Calculations on Mg2Zn2S3Se [#156] with WC yield a V/N of 22 Å³ per atom.
With PET-OMAD-S (machine-learned potential), we obtain for In2Ga2PAs3 [R3m] (+1% biaxial strain in the (10-10) plane) a min. optical phonon freq. at Γ (imag. as negative) of 36.11 cm^-1.
With MACE-MPA-0 (machine-learned potential), we obtain for BaLaMnO4 [#107] a min. optical phonon freq. at Γ (imag. as negative) of 45.30 cm^-1.
With r²SCAN-L, we obtain for VCuGa2 [#123] a V/N of 13 Å³ per atom.
Calculations on Au3Cu [I4/mmm] (+2.4% biaxial strain in the (100) plane) with PBEsol yield a DOS within ~0.2 eV of EF of 0.269 states/eV per atom, an average Fermi velocity of 11.26 10⁵ m/s, a strain energy of 1.422 meV atom⁻¹ and a mean in-plane normal stress in the tension-positive convention of 0.814 GPa.
Calculations on InGa3Sb4 [P-4m2] with HSE12s yield a computed direct gap Eg,dir of 0.617 eV. As measured, Ga0.75In0.25Sb (alloy, F-43m) has a band gap of 0.5 eV (polycrystal, 300 K, electrical and optical).
With PET-MAD-S 1.6 (machine-learned potential), we obtain for Ba2Mg [#139] a min. optical phonon freq. at Γ (imag. as negative) of 53.75 cm^-1.
With SCAN+rVV10, we obtain for ScNbO4 [#12] (under biaxial strain of +0.8% in the (001) plane) a computed energy gap of 3.8 eV. In experiments on unstrained ScNbO4 (monoclinic wolframite-type, P2/c), the band gap is 4.8 eV (powder, UV-vis diffuse reflectance).
Calculations on In2AsPSe6Te2 [P1] with PET-OMat-S (machine-learned potential) yield a ΔHf of -0.2 eV atom⁻¹.
Calculations on Pb3CdSnS5 [#160] (-1% [0001] uniaxial strain) with r2SCAN yield a V/N of 25 Å³ per atom.
With WC, we obtain for Y2SnAlC [#123] a computed energy gap of 0.0 eV.
With HSE06+D3(BJ), we obtain for VSSe [P63mc] a computed energy gap of 0.0 eV.
Calculations on wurtzite BeSe with r2SCAN yield a V/N of 17 Å³ per atom.
Calculations on HfPdNiCu [#47] with LDA yield a DOS within ~0.2 eV of EF of 0.720 states/eV per atom and an average Fermi velocity of 3.131 10⁵ m/s.
With r2SCAN, we obtain for Rh3Pd3Zn3InGa2 [#35] (remark: without LO-TO splitting) a maximum zone-center phonon frequency (no LO-TO splitting) of 234 cm^-1.
With PET-OMAD-S (machine-learned potential), we obtain for HgSn3Te3Se [#38] (using the PbSn3Te3Se cell parameters) (remark: without LO-TO splitting) a maximum zone-center phonon frequency (no LO-TO splitting) of 124 cm^-1.